DFT results

Heusler Ni₂TiSn; r²SCAN; volume per atom 14 Å3/atom [experiment: volume = 14.11 Å³/atom (diffraction)]
NdTe₂ in P4/nmm, #129; optB86b-vdW; volume per atom 30 Å3/atom [experiment: volume = 29.30 Å³/atom (diffraction)]
half-Heusler MnNiSb; r2SCAN+D4; volume per atom 17 Å3/atom [experiment: volume = 17.23 Å³/atom (diffraction)]
NbAu₂ in P6/mmm, #191; MACE-MPA-0 (a learned potential that was trained on PBE), at its own relaxed structure and not DFT's; volume per atom 18 Å3/atom [experiment: volume = 16.69 Å³/atom (diffraction)]
L12 ScAl₃; r2SCAN+D4; volume per atom 17 Å3/atom
TlAgTe₂ in I-4m2, #119; r2SCAN-L; volume per atom 31 Å3/atom [experiment: volume = 29.23 Å³/atom (diffraction)]
NaBa2Cu3S5 in C2/m; BLYP; volume per atom 23 Å3/atom [experiment: volume = 21.12 Å³/atom (150 K, diffraction)]
RbCu₂VS₄ in Ama2, #40; rVV10; volume per atom 23 Å3/atom [experiment: volume = 22.71 Å³/atom (293 K, diffraction)]
rock-salt KBr in Fm-3m; r2SCAN-L; volume per atom 35 Å3/atom [experiment: volume = 35.69 Å³/atom (diffraction)]
B2 HfCo in Pm-3m, #221; GGA-PBEsol; volume per atom 15 Å3/atom [experiment: volume = 15.84 Å³/atom (diffraction)]
monoclinic B2S3 in P21/c; GGA-PBE (remark: it relaxed far from the starting structure); volume per atom 27 Å3/atom [experiment: volume = 20.04 Å³/atom (diffraction)]
CsCl-type TmAu in Pm-3m, #221; revTPSS; volume per atom 22 Å3/atom [experiment: volume = 21.80 Å³/atom (diffraction)]
α-Ta₂C; r2SCAN+rVV10; volume per atom 14 Å3/atom [experiment: volume = 13.77 Å³/atom (293 K, diffraction)]
RbAg2SbS4 in P3221; GGA-PBEsol; volume per atom 26 Å3/atom [experiment: volume = 26.49 Å³/atom (diffraction)]
alpha-ZrSi in Pnma, #62; GGA-PBE; volume per atom 18 Å3/atom [experiment: volume = 17.41 Å³/atom (diffraction)]
BiMnO3 in C2/c; PBE+U; volume per atom 13 Å3/atom